Crystal; Symmetry; System; Functional; Remark; Result; experimental value
Ta3MoSe8; Immm; at 20 GPa; PBE; -; electronic density of states near the Fermi level (within about 0.4 eV) 0.546 states/eV per atom; -
MoTiS3Te; P3m1, #156; -; PBE+D3(BJ); -; ΔH_f -0.94 eV atom⁻¹; -
Pt3AlAgO8; R3m, #160; -; PBEsol; -; electron effective mass 1.05 mₑ; -
CdZnS2; R3m; -2% biaxial strain in the (0001) plane; HSE06@PBE; -; calculated bandgap 2.22 eV; -
SnCo2O4; Imma, #74; in the unit cell of Co2RuO4; PBE; -; largest single-site spin moment (m_max) 2.360 μ_B; unstrained SnCo2O4 (alloy, Fd-3m): ordered moment = 1.97 μB (for Co, 1.6 K, neutron powder diffraction)
AlGa2N3; Imm2, #44; +1% axial strain in the [010] direction; PBEsol; -; static dielectric constant κ 9.8; -
AlGa2InO6; R3, #146; -; PBEsol; doubtful: it includes the strain energy of another functional's geometry; ΔH_f -2.11 eV atom⁻¹; -
Al5Cu3Pt2; P4/mmm, #123; -; PBE; -; bulk modulus 141 GPa; -
orthorhombic NiGe; Pnma, #62; -1.6% axial strain in the [100] direction; PBEsol; -; "cell length a 5.229 angstrom; length of lattice vector b 3.473 angstrom; unit-cell edge length c 5.742 angstrom; calculated density 8.365 g/cm3; avg. NN distance r_NN 2.317 angstrom; minimum distance from Ni to its nearest neighbors 2.317 angstrom"; NiGe (Pnma): a = 5.4, b = 3.45, c = 5.85 Å (powder, X-ray diffraction, on the paper's own axes)
LiZn2O3; C2/c; -2.4% uniaxial strain along [010]; r2SCAN; doubtful; electronic density of states near the Fermi level (within about 0.4 eV) 0.522 states/eV per atom; -
BiAu2SbS4; Cc, #9; -; PBE; -; ΔH_f -0.20 eV atom⁻¹; -
Ag2CuTeS3Br; Cm, #8; -; PBEsol; -; V/N 22.8 Å3/atom; -
Sc4Te3; R-3m; -; PET-OMat-S (machine-learned potential); -; V/N 26.1 Å3/atom; -
In3Lu; Pm-3m, #221; -; MACE-MPA-0 (machine-learned potential); -; "Voigt–Reuss–Hill shear modulus 28.79 GPa; E_VRH 73.61 GPa; single-crystal elastic constant C11 84.07 GPa; single-crystal elastic constant C12 40.95 GPa; single-crystal elastic constant C44 34.95 GPa; Poisson's ratio (Voigt–Reuss–Hill average) 0.278"; -
CoFeSr3O6; R-3c, #167; -; PBE+U; -; ΔH_f -2.46 eV atom⁻¹; -
Ti5ZrN6; C2/m, #12; +1.2% axial strain in the [100] direction; revTPSS; -; electronic density of states near the Fermi level (within about 0.4 eV) 0.407 states/eV per atom; -